{"formula": "S2O7I6Cl4", "sg": "P1, #1", "xc": "HSE06", "computed smallest direct band-gap energy Eg,dir [eV]": 2.41}
{"formula": "RbYTeS", "sg": "P-3m1", "xc": "HSE06", "computed smallest direct band-gap energy Eg,dir [eV]": 2.35}
{"formula": "Pb7Hg3S10", "sg": "C2/m, #12", "xc": "r²SCAN+rVV10", "magnetic moment per atom [Bohr magnetons per atom]": 0.00}
{"formula": "TlAuS2", "sg": "Cmcm", "xc": "HSE06", "computed band gap Eg [eV]": 0.76}
{"formula": "Mn3PN4", "sg": "I-42m, #121", "xc": "r²SCAN", "remark": "the magnetic order is undecided", "magnetic moment per atom [Bohr magnetons per atom]": 0.00}
{"formula": "Nb2CS MAX phase", "sg": "P63/mmc, #194", "xc": "PBE", "magnetic moment per atom [Bohr magnetons per atom]": 0.00}
{"formula": "TlCrICl2", "sg": "P4mm, #99", "xc": "r²SCAN", "magnetic moment per atom [Bohr magnetons per atom]": 0.80}
{"formula": "Ta2Mo2O11", "sg": "R-3m", "xc": "HSE06", "computed band gap Eg [eV]": 4.04}
{"formula": "SrAgSeF", "sg": "P4/nmm", "xc": "r²SCAN+rVV10", "compression modulus [GPa]": 63}
{"formula": "Li2FeCrO4", "sg": "R-3m, #166", "xc": "r²SCAN+U", "max. atomic moment [μB]": 3.99, "magnetisation μ0M [T]": 0.00, "FM stabilisation energy against the most favourable competing order [meV per magnetic atom]": -3}
{"formula": "NaCu3HfS4", "sg": "P-43m, #215", "xc": "PBE", "magnetic moment per atom [Bohr magnetons per atom]": 0.00}
{"formula": "LiTaSe2", "sg": "P-6m2, #187", "xc": "r²SCAN", "magnetic moment per atom [Bohr magnetons per atom]": 0.00}
{"formula": "Cs2NaCeF6 elpasolite", "xc": "HSE06", "computed band gap Eg [eV]": 4.27}
{"formula": "CsAg2I2Cl", "sg": "P4/mmm, #123", "xc": "r²SCAN+rVV10", "ρ_calc [g/cm^3]": 5.18, "E_hull (compound itself excluded from the hull) [meV/atom]": 100, "atomisation energy per atom [eV atom⁻¹]": 2.75}
{"formula": "Be2SbF7", "sg": "C2/m, #12", "xc": "r²SCAN", "volume per atom [Å3/atom]": 14.8}
{"formula": "LaNiGa", "sg": "Pnma, #62", "xc": "r²SCAN", "formation energy [eV atom⁻¹]": -0.57}
{"formula": "NaRhGeO4", "sg": "P4122, #91", "xc": "r²SCAN", "ρ_calc [g/cm^3]": 5.53, "E_hull (compound itself excluded from the hull) [meV/atom]": -4, "atomisation energy per atom [eV atom⁻¹]": 4.69}
{"formula": "Co3ZnN", "sg": "Pm-3m, #221", "xc": "r²SCAN", "compression modulus [GPa]": 218}
{"formula": "Ru7B3", "sg": "P63mc", "case": "no spin", "xc": "r²SCAN", "volume per atom [Å3/atom]": 11.3, "lab value": "Ru7B3 (P63mc): volume = 11.37 Å³/atom (diffraction)"}
{"formula": "Rb2PaWO6", "sg": "I4/mmm", "xc": "r²SCAN+U", "volume per atom [Å3/atom]": 14.8}
{"formula": "Cs2LiFeO4", "sg": "I-4", "xc": "r²SCAN+rVV10", "remark": "the magnetic order is undecided", "magnetic moment per atom [Bohr magnetons per atom]": 0.38}
{"formula": "AlNbO4 (aluminum orthoniobate)", "sg": "P6422, #181", "xc": "PBE", "formation energy [eV atom⁻¹]": -2.79}
{"formula": "CsBaAsS4", "sg": "P21/m, #11", "xc": "PBE", "formation energy [eV atom⁻¹]": -1.08}
{"formula": "Ir2Se3 (iridium sesquiselenide)", "sg": "Pbcn, #60", "case": "non-spin-polarized", "xc": "HSE06+D3", "formation energy [eV atom⁻¹]": -0.48}
{"formula": "SiBCP", "sg": "R3m, #160", "xc": "PBE", "volume per atom [Å3/atom]": 11.2}
{"formula": "ReF4 (rhenium(IV) fluoride)", "sg": "P-1, #2", "xc": "r²SCAN", "remark": "the magnetic order is undecided", "max. atomic moment [μB]": 0.85, "magnetisation μ0M [T]": 0.00, "FM stabilisation energy against the most favourable competing order [meV per magnetic atom]": -0.5}
{"formula": "Sr5Ni2O4Cl6", "sg": "I4/mmm", "xc": "r²SCAN", "ρ_calc [g/cm^3]": 3.80, "E_hull (compound itself excluded from the hull) [meV/atom]": 71, "atomisation energy per atom [eV atom⁻¹]": 4.65}
{"formula": "KAgO", "sg": "P63/mmc, #194", "xc": "r²SCAN", "ρ_calc [g/cm^3]": 4.85, "atomisation energy per atom [eV atom⁻¹]": 2.77, "total density of states (TDOS) at EF [per eV per atom]": 0.027, "lab value": "KAgO (tetragonal, I-4): density = 4.01 g/cm³ (directly measured density)"}
{"formula": "ThCl2F2", "sg": "I41/amd, #141", "xc": "r²SCAN", "compression modulus [GPa]": 77}
{"formula": "Hf7Sn3O20", "sg": "Pc, #7", "case": "compare: mixture", "xc": "LDA against the same mixture", "LDA energy relative to the mixture of competing phases [meV/atom]": 34}
{"formula": "Rb3Co2O5", "sg": "C2/m, #12", "xc": "r²SCAN+U", "remark": "the magnetic order is undecided", "max. atomic moment [μB]": 2.87, "magnetisation μ0M [T]": 0.00, "FM stabilisation energy against the most favourable competing order [meV per magnetic atom]": -282}
{"formula": "In3AlP4", "sg": "Pm", "xc": "HSE06", "computed smallest direct band-gap energy Eg,dir [eV]": 1.95, "ρ_calc [g/cm^3]": 4.24, "E_hull (compound itself excluded from the hull) [meV/atom]": 18, "lab value": "In3AlP4 (alloy, P63mc): band gap = 2.05 eV (nanostructure, 300 K, cathodoluminescence)"}